compound  space group  system  method  remark  result  observed
ordered Mg0.75Zn0.25O  Pmmm  pressure: 16 GPa  r2SCAN+rVV10  -  V/N 8.6 Å³/atom  -
GaAl2Sb3  Pmn2_1  -  rVV10  -  computed smallest direct gap 0.738 eV  -
Ag2Cu3Al3  R32  -  r2SCAN meta-GGA  -  E_f -0.03 eV/atom  -
Ir5Pt3  P4/mmm  pressure: 5 GPa  r2SCAN meta-GGA  -  cell length a 2.728 Å; lattice parameter c 15.49 Å; volumetric mass density 22.27 g/cm3; mean distance to the closest neighbouring atom 2.689 Å; minimum first-shell coordination distance d_min of Ir 2.650 Å; largest Ir–ligand distance in the first coordination shell 2.779 Å  -
PtAg3  Pm-3m  -  DFT-LDA  -  frequency of the lowest Γ-point optical mode (negative values denote imaginary frequencies) 121.6 cm^-1  -
PdGe  P2_13  pressure: 10 GPa  HSE12s  -  V/N 14.6 Å³/atom  PdGe (Pnma) at ambient pressure: volume 15.75 Å³/atom (diffraction)
Ti2VPd  P4_2/mmc  -  r2SCAN meta-GGA  -  E_f -0.28 eV/atom  -
α-Ge3N4  -  -  PET-OMat-S (machine-learned potential)  -  V/N 12.8 Å³/atom  -
TaInS2  P-6m2  uniaxial [0001] strain of +2.4%  DFT (PBEsol)  -  V/N 20.7 Å³/atom  -
ZrTeS4  P2/m  -  PET-MAD-S 1.6+D3(BJ) (machine-learned potential)  -  frequency of the lowest Γ-point optical mode (negative values denote imaginary frequencies) 38.04 cm^-1  -
Ca2SiTe4  I-42m  -  r2SCAN meta-GGA  -  m_h* (harmonic average over directions) 1.386 m_e  -
MgScCu4  F-43m  uniaxial [111] strain of +1%  HSE06 hybrid DFT  without LO-TO splitting  top zone-centre optical mode 280 cm^-1  -
ordered Mg0.5Zn0.5O  Pmmn  -  r2SCAN meta-GGA  -  cell length a 3.003 Å; b lattice parameter 4.232 Å; lattice parameter c 5.988 Å; volumetric mass density 5.310 g/cm3; mean distance to the closest neighbouring atom 2.100 Å; minimum first-shell coordination distance d_min of Mg 2.095 Å  -
SnSiGe5C  Pm  -  PET-MAD-S 1.6 (machine-learned potential)  -  E_f 0.35 eV/atom  -
Pd5Pt  Cmmm  -  r2SCAN meta-GGA  -  frequency of the lowest Γ-point optical mode (negative values denote imaginary frequencies) 115.2 cm^-1  -
LaScP2  P4/mmm  using the LaYP2 cell parameters  HSE12s  -  computed bandgap 0.00 eV  -